Computed values

formula & symmetry & system & theory & result & measured \\
\hline
MgCd$_5$S$_3$Te$_3$ & Pm & +1.2% biaxial strain in the (001) plane & GGA-PBE & lattice constant a 7.695 Å; lattice constant b 4.459 Å; lattice constant c 10.64 Å; density 4.848 g/cm³; mean distance to the nearest neighbour 2.630 Å; shortest distance from Mg to its first shell of neighbours 2.487 Å & - \\
SbCoS$_3$ & P4mm & at 7.5 GPa & GGA-PBEsol & lattice constant a 4.103 Å; lattice constant c 5.022 Å; density 5.438 g/cm³; mean distance to the nearest neighbour 2.231 Å; shortest distance from Sb to its first shell of neighbours 2.658 Å; longest distance from Sb to its first shell of neighbours 2.658 Å & - \\
barium yttrium niobate & P4/mmm & - & GGA-PBE & lattice constant a 4.277 Å; lattice constant c 8.525 Å; density 5.883 g/cm³; mean distance to the nearest neighbour 2.233 Å & Ba2YNbO6 (Fm-3m): density 6.11 g/cm³ \\
ScAl$_2$GaN$_4$ & Cm & at 7.5 GPa & GGA-PBEsol & lattice constant a 11.49 Å; lattice constant b 3.192 Å; lattice constant c 5.574 Å; density 4.190 g/cm³; mean distance to the nearest neighbour 1.896 Å; mean distance from the Al site to its 4 nearest neighbours 1.890 Å & - \\
disilver selenide & Pn$\bar{3}$m & at 0.5 GPa & LDA & lattice constant a 5.502 Å; density 5.877 g/cm³; mean distance to the nearest neighbour 2.382 Å; shortest distance from Ag to its first shell of neighbours 2.382 Å; longest distance from Ag to its first shell of neighbours 2.382 Å; change in volume -0.932 % & Ag2Se (P212121) at ambient pressure: density 8.216 g/cm³ (288 K) \\
WMo$_2$N$_3$ & P$\bar{6}$m2 & -1% uniaxial strain along [0001] & GGA-PBEsol & lattice constant a 2.834 Å; lattice constant c 16.87 Å; density 11.82 g/cm³; mean distance to the nearest neighbour 2.151 Å; shortest distance from Mo to its first shell of neighbours 2.145 Å; longest distance from Mo to its first shell of neighbours 2.171 Å & - \\
GdFeO3-type barium zirconium trisulfide & - & -1.5% biaxial strain in the (010) plane & GGA-PBEsol & lattice constant a 6.976 Å; lattice constant b 10.05 Å; lattice constant c 6.846 Å; density 4.495 g/cm³; mean distance to the nearest neighbour 2.633 Å; shortest distance from Ba to its first shell of neighbours 3.121 Å & BaZrS3 (orthorhombic distorted perovskite (GdFeO3 type), Pnma): a = 7.053, b = 9.973 Å (powder, Pnma setting, X-ray diffraction, on the paper's own axes) \\
L10 AuCu & P4/mmm & -1% biaxial strain in the (001) plane & GGA-PBEsol & lattice constant a 2.772 Å; lattice constant c 3.737 Å; density 15.06 g/cm³; mean distance to the nearest neighbour 2.708 Å; shortest distance from Au to its first shell of neighbours 2.708 Å; longest distance from Au to its first shell of neighbours 2.772 Å & unstrained AuCu (tetra-auricupride, P4/mmm): density 15.03 g/cm³; unstrained AuCu (P4/mmm): a = 2.8, c = 3.67 Å (X-ray diffraction) \\
BaSrZr$_2$O$_6$ & Amm2 & -0.5% biaxial strain in the (001) plane & GGA-PBEsol & lattice constant a 8.276 Å; lattice constant b 5.854 Å; lattice constant c 5.921 Å; density 5.828 g/cm³; mean distance to the nearest neighbour 2.206 Å; shortest distance from Zr to its first shell of neighbours 2.048 Å & - \\
β-gallium sesquioxide & - & +3% uniaxial strain along [010] & GGA-PBE & lattice constant a 12.27 Å; lattice constant b 3.180 Å; lattice constant c 5.892 Å; density 5.583 g/cm³; mean distance to the nearest neighbour 1.890 Å; shortest distance from Ga to its first shell of neighbours 1.860 Å & Ga2O3 (monoclinic beta, C2/m): a = 12.21, b = 3.04, c = 5.8 Å (on the paper's own axes); unstrained Ga2O3 (beta, C2/m): density 5.88 g/cm³ \\
Nb$_6$AlSb & Pm$\bar{3}$ & +0.5% uniaxial strain along [111] & GGA-PBE & lattice constant a 5.248 Å; density 8.112 g/cm³; mean distance to the nearest neighbour 2.659 Å; shortest distance from Sb to its first shell of neighbours 2.945 Å; longest distance from Sb to its first shell of neighbours 2.948 Å; mean transverse strain -0.199 % & - \\
TaPtSe$_4$ & C2/m & - & PBE+D3(BJ) & lattice constant a 13.08 Å; lattice constant b 3.617 Å; lattice constant c 6.246 Å; density 8.832 g/cm³; mean distance to the nearest neighbour 2.557 Å; β of the conventional cell 118.3 ° & - \\
Ag$_3$AuCu$_2$Sn$_2$ & Amm2 & at 5 GPa & GGA-PBEsol & lattice constant a 4.550 Å; lattice constant b 5.817 Å; lattice constant c 9.813 Å; density 11.32 g/cm³; mean distance to the nearest neighbour 2.752 Å; shortest distance from Ag to its first shell of neighbours 2.755 Å & - \\
ZnSnAsSb & R3m & - & GGA-PBEsol & lattice constant a 4.258 Å; lattice constant c 21.18 Å; density 5.702 g/cm³; mean distance to the nearest neighbour 2.582 Å; shortest distance from As to its first shell of neighbours 2.481 Å; longest distance from As to its first shell of neighbours 2.593 Å & - \\
CoSb6Te2 & P-62m & at 3 GPa & LDA & lattice constant a 8.127 Å; lattice constant c 3.760 Å; density 8.066 g/cm³; mean distance to the nearest neighbour 2.843 Å; shortest distance from Te to its first shell of neighbours 3.218 Å; longest distance from Te to its first shell of neighbours 3.240 Å & - \\
ordered Mg$_{0.5}$Zn$_{0.5}$O & R$\bar{3}$m & -1% biaxial strain in the (0001) plane & GGA-PBE & lattice constant a 3.011 Å; lattice constant c 14.90 Å; density 5.182 g/cm³; mean distance to the nearest neighbour 2.124 Å; shortest distance from Mg to its first shell of neighbours 2.111 Å; longest distance from Mg to its first shell of neighbours 2.111 Å & - \\